First-principles data

magnesium zinc oxide (MgZn2O3) (space group P3m1) | HISS | calculated energy band gap 3.86 eV [experiment: MgZn2O3 (alloy, P63mc): band gap 3.99 eV (film, optical transmission)]
lithium barium cobalt hydride (LiBaCoH6) (space group F-43m) | HSE06 | calculated energy band gap 4.38 eV
kesterite-type copper zinc tin sulfide, -1.2% uniaxial deformation along [110] | revM06 | calculated energy band gap 3.21 eV
Zr2TiS4Se2 (space group P3m1) | N12-SX | calculated energy band gap 0.78 eV
InAl6Sb7 (space group R3) | LDA | calculated energy band gap 1.12 eV
Al2S3 (space group Imm2) | HSE06 | calculated energy band gap 3.09 eV [experiment: Al2S3 (P61): band gap 4.1 eV]
Cs5AuCl4 (space group C2/m) | PBEsol | calculated energy band gap 3.56 eV
Si3N (space group Cmmm), at 3 GPa | HSEsol | calculated energy band gap 0.00 eV
Mg2Cd2ZnSe5 (space group R3m) | PBEsol (remark: doubtful: the gap is so narrow that the bands may be crossed or inverted) | calculated energy band gap 0.13 eV
platinum nickel germanide (Pt3Ni4Ge4) (space group P3m1), +1.6% uniaxial deformation along [0001] | PBEsol | calculated energy band gap 0.00 eV
C2H3N (methyl cyanide) (space group P21/c), at 6 GPa | r2SCAN+D3(BJ) | calculated energy band gap 6.19 eV
cerium cobalt silicide (CeCoSi) (space group P4/nmm), +1.5% uniaxial deformation along [001] | r2SCAN+rVV10 | calculated energy band gap 0.00 eV [experiment: unstrained CeCoSi (P4/nmm): band gap 0 eV (a metal, no gap)]
Te (tellurium) (space group Pm-3m), at 6 GPa | GW (G0W0@PBEsol) | calculated energy band gap 0.00 eV [experiment: Te (trigonal) at ambient pressure: band gap 0.33 eV (thermal gap)]
barium calcium titanium oxide (BaCaTi2O6) (space group Pmm2), biaxially strained by +2.4% in the (100) plane | GW (G0W0@r2SCAN) | calculated energy band gap 4.35 eV
Rb2AuI3Br2 (space group P-1) | evGW0@r2SCAN | calculated energy band gap 1.13 eV
Li4Ga2Al2Se3S5 (space group P1) | ωB97X | calculated energy band gap 8.82 eV
vanadium nickel silicide (VNi2Si3) (space group P-4m2) | PBEsol+DMFT | calculated energy band gap 0.00 eV
cadmium beryllium sulfide (CdBe2S3) (space group Cc), constrained to the MgBe2S3 lattice | HSE06 | calculated energy band gap 3.95 eV
magnesium mercury sulfide (MgHg2S3) (space group Cc), +2.4% uniaxial deformation along [010] | HSE06 | calculated energy band gap 1.57 eV
scandium manganese tin nitride (Sc8Mn3SnN2) (space group Amm2) | HSE06 | calculated energy band gap 0.00 eV
Sn3Br2I4 (space group P-3m1), at 4 GPa | HSE06 | calculated energy band gap 1.89 eV
strontium silver titanium selenide (Sr2Ag2TiSe5) (space group C2/m) | r2SCAN | calculated energy band gap 0.00 eV
NaB6C (space group Amm2), biaxially strained by +2% in the (001) plane | DD-r2SCANH (remark: doubtful: the k-points may have missed a band edge, or a crossing of bands) | calculated energy band gap 2.52 eV
A-type promethium sesquioxide | PBEsol+SOC (remark: 4f levels left out) | calculated energy band gap 3.83 eV
Mn2GeCl6 (space group C2/m), ↑↓↑↓ spin order | rVV10 | calculated energy band gap 1.92 eV
wurtzite magnesium telluride, -4.5% uniaxial deformation along [11-20] | r2SCAN0 | calculated energy band gap 4.23 eV [experiment: unstrained MgTe (β, wurtzite, P63mc): band gap 3.49 eV (direct)]
indium tin bismuth antimonide (In4Sn4Bi3Sb) (space group P-43m), at 1.5 GPa | HSE06 | calculated energy band gap 0.00 eV
W2S2SeTe (space group P3m1), -1% biaxial strain in the (0001) plane | GW (G0W0@LDA) | calculated energy band gap 1.24 eV
Mn6S4SeTe (space group Cm), uniaxial [001] strain of +1.5%, laterally clamped | PBEsol+DMFT (remark: not the ground state) | calculated energy band gap 2.04 eV
K2MnGeF6 (space group R-3), under biaxial strain of +2% in the (0001) plane, other dimensions fixed | GW (G0W0@HSE06) | calculated energy band gap 5.84 eV
AgNiI4 (space group C2) | HSE06 | calculated energy band gap 0.84 eV
C10H8As3O6Nb (space group C2) | HLE17 | calculated energy band gap 1.83 eV